Simulation summary

With PBE, we obtain for ordered Ge0.875Sn0.125 (No. 156) ((0001) plane strained biaxially by -1.5%) (remark: without LO-TO splitting) a highest optical phonon frequency at Γ of 276 cm-1. Experiment gives Ge0.875Sn0.125 (alloy, diamond cubic, biaxially strained, Fd-3m) a highest zone-centre phonon of 291.1 cm⁻¹ (film, 300 K, Raman spectroscopy).
With PBE, we obtain for cubic perovskite PTO (relaxed from Pmmm) (remark: without LO-TO splitting) a highest optical phonon frequency at Γ of 462 cm-1. In the lab, PbTiO3 (tetragonal, P4mm) shows a highest zone-centre phonon of 794 cm⁻¹ (single crystal, A1(LO3) mode, Raman).
Calculations on InGaSSe (No. 160) ((0001) plane strained biaxially by -0.8%) with PBE+D3(BJ) (remark: without LO-TO splitting) yield a highest optical phonon frequency at Γ of 297 cm-1.
Calculations on K4CdP2 (No. 166) (-0.8% strain applied along the [11-20] axis) with PBEsol (remark: without LO-TO splitting) yield a highest optical phonon frequency at Γ of 344 cm-1. In the lab, unstrained K4CdP2 (R-3m) shows a highest zone-centre phonon of 355 cm⁻¹ (powder, far-infrared absorption).
Calculations on a freestanding sheet of bismuth iodide with PET-OMAD-S (machine-learned potential) (remark: without LO-TO splitting) yield a highest optical phonon frequency at Γ of 142 cm-1.
With MEAM (force field), we obtain for titanium mononitride (-3.6% strain applied along the [111] axis) (remark: without LO-TO splitting) a highest optical phonon frequency at Γ of 489 cm-1.
Calculations on ScAlO3 (R32) with r2SCAN (remark: without LO-TO splitting) yield a highest optical phonon frequency at Γ of 695 cm-1.
With PET-MAD-S 1.6 (machine-learned potential), we obtain for Sn2ZnF6 (Immm) (remark: without LO-TO splitting) a highest optical phonon frequency at Γ of 441 cm-1.
Calculations on AlB4As5 (No. 42) with GFN1-xTB (tight binding) (remark: without LO-TO splitting) yield a highest optical phonon frequency at Γ of 880 cm-1.
With PBE, we obtain for gallium(III) phosphide (with the lattice vectors of GaAs) (remark: without LO-TO splitting) a highest optical phonon frequency at Γ of 294 cm-1. Measurements on unstrained GaP (F-43m) find a highest zone-centre phonon of 364.2 cm⁻¹ (far-infrared ellipsometry).
With PET-OMat-S (machine-learned potential), we obtain for NaLiTa2O6 (Fm-3m) (at 2.5 GPa) (remark: without LO-TO splitting) a highest optical phonon frequency at Γ of 986 cm-1.
With PBE, we obtain for γ-TiCu (P4/nmm) (remark: without LO-TO splitting) a highest optical phonon frequency at Γ of 300 cm-1.
Calculations on W3NbGeSi7 (No. 8) with PET-OMat-S (machine-learned potential) (remark: without LO-TO splitting) yield a highest optical phonon frequency at Γ of 413 cm-1.
Calculations on GeSi4C5 (I-4m2) with GFN1-xTB (tight binding) (remark: without LO-TO splitting) yield a highest optical phonon frequency at Γ of 754 cm-1.
With PBE+D3(BJ), we obtain for SnMoS4 (No. 187) (ε_biax = +1.5% in the (0001) plane, all other strains zero) (remark: without LO-TO splitting) a highest optical phonon frequency at Γ of 411 cm-1.
Calculations on Mg2CdZnO4 (No. 123) ((001) plane strained biaxially by -3%) with SevenNet-l3i5 (machine-learned potential) (remark: without LO-TO splitting) yield a highest optical phonon frequency at Γ of 617 cm-1.
With PBE+D3(BJ), we obtain for cadmium(II) chloride (No. 166) ((0001) plane strained biaxially by +1%) (remark: without LO-TO splitting) a highest optical phonon frequency at Γ of 220 cm-1.
With MACE-MPA-0 (machine-learned potential), we obtain for InSc2BN4 (I-4m2) (remark: without LO-TO splitting) a highest optical phonon frequency at Γ of 846 cm-1.
Calculations on AuAgTl6 (R-3m) with PET-OMAD-S (machine-learned potential) (remark: without LO-TO splitting) yield a highest optical phonon frequency at Γ of 83 cm-1.
Calculations on TaSbS5 (No. 10) with MACE-MPA-0 (machine-learned potential) (remark: without LO-TO splitting) yield a highest optical phonon frequency at Γ of 395 cm-1.
Calculations on rock salt strontium sulphide with PET-MAD-S 1.6 (machine-learned potential) (remark: without LO-TO splitting) yield a highest optical phonon frequency at Γ of 188 cm-1. Measurements on it find a zone-centre TO phonon of 185 cm⁻¹.
With PET-OMAD-S (machine-learned potential), we obtain for a freestanding sheet of BiSbI6 (remark: without LO-TO splitting) a highest optical phonon frequency at Γ of 158 cm-1.
With PBE, we obtain for α-CsCl (Pm-3m) (+1.5% biaxial strain in the (001) plane, other dimensions held) (remark: without LO-TO splitting) a highest optical phonon frequency at Γ of 66 cm-1. As measured, CsCl (Pm-3m) has a highest zone-centre phonon of 101 cm⁻¹ (film, far-infrared transmission).
With PET-OMat-S (machine-learned potential), we obtain for ZrMo2Nb2N5 (No. 44) (remark: without LO-TO splitting) a highest optical phonon frequency at Γ of 613 cm-1.